yttrium trihydride (Pm-3m, cubic) | DFT (PBEsol) | VRH shear modulus G 13.66 GPa | Young's modulus (Voigt–Reuss–Hill average) 36.44 GPa | stiffness matrix element C11 102.3 GPa | stiffness matrix element C12 3.50 GPa | stiffness matrix element C44 3.45 GPa
Au2MgInSn (P-6m2, hexagonal) | MACE-MPA-0 (machine-learned potential) | VRH shear modulus G 16.16 GPa | Young's modulus (Voigt–Reuss–Hill average) 44.49 GPa | stiffness matrix element C11 74.18 GPa | stiffness matrix element C12 51.25 GPa | stiffness matrix element C13 47.92 GPa | stiffness matrix element C33 104.0 GPa
ordered HgS0.75Se0.25 (P3m1, trigonal) | DFT (r2SCAN) | VRH shear modulus G 14.06 GPa | Young's modulus (Voigt–Reuss–Hill average) 38.89 GPa | stiffness matrix element C11 75.40 GPa | stiffness matrix element C12 49.23 GPa | stiffness matrix element C13 40.96 GPa | stiffness matrix element C33 87.82 GPa
iridium ditelluride (Pnnm, orthorhombic) | PET-OMat-S (machine-learned potential) | VRH shear modulus G 33.53 GPa | Young's modulus (Voigt–Reuss–Hill average) 90.23 GPa
rock-salt aluminum arsenide (Fm-3m, cubic) | GFN1-xTB (tight binding) | VRH shear modulus G 34.93 GPa | Young's modulus (Voigt–Reuss–Hill average) 92.84 GPa | stiffness matrix element C11 201.6 GPa | stiffness matrix element C12 34.82 GPa | stiffness matrix element C44 17.72 GPa; vs observed: AlAs (F-43m): shear modulus = 42.4 GPa, Young's modulus = 116 GPa
GdGa2AlO6 (Cm, monoclinic) | MACE-MPA-0+D3(BJ) (machine-learned potential) | VRH shear modulus G 61.21 GPa | Young's modulus (Voigt–Reuss–Hill average) 158.3 GPa
chalcopyrite magnesium silicon arsenide (I-42d, tetragonal) | SevenNet-l3i5 (machine-learned potential) | VRH shear modulus G 20.24 GPa | Young's modulus (Voigt–Reuss–Hill average) 54.40 GPa | stiffness matrix element C11 84.54 GPa | stiffness matrix element C12 51.88 GPa | stiffness matrix element C13 49.34 GPa | stiffness matrix element C33 62.03 GPa
Cs2WBr3I3 (R3m, rhombohedral) | SevenNet-l3i5 (machine-learned potential) | VRH shear modulus G 3.58 GPa | Young's modulus (Voigt–Reuss–Hill average) 9.52 GPa | stiffness matrix element C11 14.71 GPa | stiffness matrix element C12 6.97 GPa | stiffness matrix element C13 6.33 GPa | stiffness matrix element C33 15.35 GPa
SnWS4 (Imma, orthorhombic) | MACE-MPA-0 (machine-learned potential) | VRH shear modulus G 23.01 GPa | Young's modulus (Voigt–Reuss–Hill average) 56.99 GPa
BeSe (P63/mmc) | DFT (r2SCAN) | VRH shear modulus G 19.78 GPa | Young's modulus (Voigt–Reuss–Hill average) 55.42 GPa | ΔE relative to the ZB phase 566.9 meV/atom | Poisson's ratio (Voigt–Reuss–Hill average) 0.401
carbon (Fd-3m, cubic) | r2SCAN+rVV10 | VRH shear modulus G 548.5 GPa | Young's modulus (Voigt–Reuss–Hill average) 1176 GPa | stiffness matrix element C11 1112 GPa | stiffness matrix element C12 130.3 GPa | stiffness matrix element C44 590.9 GPa; vs observed: shear modulus = 534.3 GPa (diamond, Brillouin scattering), Young's modulus = 1141 GPa (diamond), C11 = 1079 GPa (diamond, single crystal, 298 K), C12 = 125 GPa (diamond, single crystal, 298 K, adiabatic), C44 = 576 GPa (diamond, single crystal, 298 K, adiabatic)
PbV2SnO6 (Fm-3m, cubic) | PET-OMat-S (machine-learned potential) | VRH shear modulus G 51.65 GPa | Young's modulus (Voigt–Reuss–Hill average) 140.3 GPa | stiffness matrix element C11 200.8 GPa | stiffness matrix element C12 147.0 GPa | stiffness matrix element C44 79.83 GPa | Poisson's ratio (Voigt–Reuss–Hill average) 0.358
Ba3Lu2S6 (I4/mmm, tetragonal) | PET-OMAD-S (machine-learned potential) | VRH shear modulus G 13.60 GPa | Young's modulus (Voigt–Reuss–Hill average) 37.37 GPa | stiffness matrix element C11 74.75 GPa | stiffness matrix element C12 50.75 GPa | stiffness matrix element C13 30.06 GPa | stiffness matrix element C33 75.54 GPa
zinc-blende gallium nitride | DFT (LDA) | VRH shear modulus G 111.9 GPa | Young's modulus (Voigt–Reuss–Hill average) 283.5 GPa | stiffness matrix element C11 288.6 GPa | stiffness matrix element C12 159.2 GPa | stiffness matrix element C44 161.5 GPa; vs observed: C11 = 285 GPa (4.7 K, picosecond acoustics); GaN (F-43m): Young's modulus = 293 GPa (film, Berkovich nanoindentation), C12 = 149 GPa (film, 515 nm, 295 K, surface Brillouin scattering), C44 = 157.7 GPa (film, 515 nm, 295 K, surface Brillouin scattering); GaN (P63mc): shear modulus = 123 GPa (isotropic average of measured elastic constants)
AgTlS (Pnma, orthorhombic) | MACE-MPA-0 (machine-learned potential) | VRH shear modulus G 8.62 GPa | Young's modulus (Voigt–Reuss–Hill average) 23.41 GPa | Poisson's ratio (Voigt–Reuss–Hill average) 0.358 | longitudinal sound velocity v_l (polycrystalline) 2.297 km s⁻¹ | polycrystalline shear wave velocity 1.079 km s⁻¹ | θ_D from elastic constants 122.5 K
WRu2Al (Fm-3m) | SevenNet-l3i5 (machine-learned potential) | VRH shear modulus G 50.66 GPa | Young's modulus (Voigt–Reuss–Hill average) 142.2 GPa | stiffness matrix element C11 273.2 GPa | stiffness matrix element C12 230.8 GPa | stiffness matrix element C44 89.53 GPa | Poisson's ratio (Voigt–Reuss–Hill average) 0.403
Hf2ZrV2O10 (R3m, rhombohedral) | PET-OMat-S (machine-learned potential) | VRH shear modulus G 117.9 GPa | Young's modulus (Voigt–Reuss–Hill average) 305.0 GPa | stiffness matrix element C11 400.2 GPa | stiffness matrix element C12 142.2 GPa | stiffness matrix element C13 198.9 GPa | stiffness matrix element C33 330.2 GPa
BaPbNb2O6 (P4/mmm, tetragonal) | MACE-MPA-0 (machine-learned potential) | VRH shear modulus G 56.62 GPa | Young's modulus (Voigt–Reuss–Hill average) 152.6 GPa | stiffness matrix element C11 285.7 GPa | stiffness matrix element C12 110.2 GPa | stiffness matrix element C13 114.4 GPa | stiffness matrix element C33 257.8 GPa
gallium phosphide (P63mc, hexagonal), on the lattice of InP | PET-OMat-S (machine-learned potential) | VRH shear modulus G 33.87 GPa | Young's modulus (Voigt–Reuss–Hill average) 62.44 GPa | stiffness matrix element C11 64.51 GPa | stiffness matrix element C12 -2.74 GPa | stiffness matrix element C13 -7.77 GPa | stiffness matrix element C33 69.56 GPa; vs observed: unstrained GaP (F-43m): Young's modulus = 140 GPa; unstrained GaP (zincblende, F-43m): shear modulus = 58 GPa (isotropic polycrystal average)
B1 sodium iodide | DFT (PBEsol) | VRH shear modulus G 9.34 GPa | Young's modulus (Voigt–Reuss–Hill average) 23.77 GPa | stiffness matrix element C11 36.97 GPa | stiffness matrix element C12 7.62 GPa | stiffness matrix element C44 6.85 GPa; vs observed: shear modulus = 8.5 GPa (cubic, polycrystal, 293 K), Young's modulus = 22 GPa, C11 = 30.07 GPa (300 K), C12 = 8.9 GPa (NaCl type, single crystal, 298 K), C44 = 7.4 GPa (NaCl structure, single crystal, 298 K, adiabatic, ultrasonic)
Ca3AsBr3 (Pm-3m, cubic) | DFT (PBEsol) | VRH shear modulus G 24.36 GPa | Young's modulus (Voigt–Reuss–Hill average) 60.16 GPa | stiffness matrix element C11 90.33 GPa | stiffness matrix element C12 11.58 GPa | stiffness matrix element C44 17.48 GPa
GaAlNP (P3m1, trigonal) | DFT (PBEsol) | VRH shear modulus G 49.19 GPa | Young's modulus (Voigt–Reuss–Hill average) 128.4 GPa | stiffness matrix element C11 160.5 GPa | stiffness matrix element C12 82.69 GPa | stiffness matrix element C13 64.44 GPa | stiffness matrix element C33 254.2 GPa
PbSi11 (P3m1), on the lattice of GeSi11 | MACE-MPA-0 (machine-learned potential) | VRH shear modulus G 34.64 GPa | Young's modulus (Voigt–Reuss–Hill average) 92.92 GPa | stiffness matrix element C11 152.8 GPa | stiffness matrix element C12 72.26 GPa | stiffness matrix element C13 65.48 GPa | stiffness matrix element C33 166.8 GPa
cubic barium metaplumbate (Pm-3m, cubic) | DFT (PBEsol) | VRH shear modulus G 65.93 GPa | Young's modulus (Voigt–Reuss–Hill average) 165.7 GPa | stiffness matrix element C11 228.6 GPa | stiffness matrix element C12 55.80 GPa | stiffness matrix element C44 54.96 GPa | Poisson's ratio (Voigt–Reuss–Hill average) 0.257